DFT results

We ran DFT-r2SCAN on Ru<sub>4</sub>EuSrP<sub>4</sub> (space group P4/mmm) and found that its heat of formation is -1.06 eV per atom.
We ran DFT-r2SCAN on MgTa3H5 (space group Cm) and found that its heat of formation is -0.18 eV per atom.
We ran DFT-r2SCAN on Ni<sub>3</sub>V<sub>2</sub>Si (space group P6<sub>3</sub>/mmc) and found that its heat of formation is -0.43 eV per atom.
When Eu<sub>2</sub>TeCl<sub>2</sub> (space group P-3m1) is calculated with DFT-PBE, the heat of formation is -2.12 eV per atom.
We ran r2SCAN+rVV10 on Hf2BrCl5 (space group Amm2) and found that its heat of formation is -1.93 eV per atom.
We ran DFT-r2SCAN on WZnRa<sub>2</sub>O<sub>6</sub> (space group Fm-3m) and found that its heat of formation is -2.61 eV per atom.
We ran DFT-r2SCAN on Sc2PtAl3 (space group R-3m) and found that its heat of formation is -0.88 eV per atom.
We ran DFT-r2SCAN on VCl<sub>3</sub> (space group R-3) and found that its heat of formation is -1.61 eV per atom. In experiments on it, the formation enthalpy is -580.8 kJ/mol (298 K, standard value quoted from the CRC Handbook).
When CdLi<sub>2</sub>Cl<sub>4</sub> (space group Pc) is calculated with r2SCAN+rVV10, the heat of formation is -1.79 eV per atom.
When LaLuO3 (space group Pnma) is calculated with DFT-PBE, the heat of formation is -3.46 eV per atom.
We ran DFT-PBE on Na<sub>2</sub>S<sub>2</sub>O<sub>6</sub> (space group P2<sub>1</sub>/c) and found that its heat of formation is -1.56 eV per atom. Experiment gives Na2S2O6 (phase not stated) a formation enthalpy of -399.9 kcal/mol (298 K).
We ran r2SCAN+rVV10 on InTl<sub>6</sub>As<sub>3</sub> (space group P2<sub>1</sub>/m) and found that its heat of formation is -0.01 eV per atom.
We ran r2SCAN+U on Ru<sub>2</sub>MnBa<sub>3</sub>O<sub>9</sub> (space group P-3m1) and found that its heat of formation is -2.29 eV per atom.
We ran DFT-r2SCAN on V<sub>2</sub>BiNa<sub>3</sub>O<sub>8</sub> (space group P-3) and found that its heat of formation is -2.21 eV per atom.
When ReVBr<sub>2</sub>Cl<sub>4</sub> (space group Cm) is calculated with r2SCAN+U, the heat of formation is -0.99 eV per atom.
When SrSe<sub>2</sub>O<sub>5</sub> (space group P-1) is calculated with r2SCAN+rVV10, the heat of formation is -1.63 eV per atom.
When VCo<sub>2</sub>Li<sub>3</sub>O<sub>6</sub> (space group C2) is calculated with r2SCAN+U, the heat of formation is -1.97 eV per atom.
When Cu<sub>3</sub>O<sub>4</sub> (space group Imma) is calculated with DFT-r2SCAN, the heat of formation is -0.62 eV per atom.
We ran DFT-r2SCAN on LuMn5Bi6 (space group P-3m1) and found that its heat of formation is 0.01 eV per atom.
We ran r2SCAN+U on Co4Mn11O24 (space group Cm) and found that its heat of formation is -1.80 eV per atom.
We ran r2SCAN+rVV10 on cotunnite-type SnCl2 (space group Pnma) and found that its heat of formation is -1.22 eV per atom. In the lab, it shows a formation enthalpy of -325 kJ/mol (298 K).
We ran DFT-r2SCAN on KBaYF6 (space group F-43m) and found that its heat of formation is -3.92 eV per atom.
When Ba<sub>2</sub>PbB<sub>2</sub>O<sub>6</sub> (space group C2/m) is calculated with DFT-r2SCAN, the heat of formation is -2.63 eV per atom.
When Sc2AlSi2 (space group Immm) is calculated with DFT-r2SCAN, the heat of formation is -0.73 eV per atom.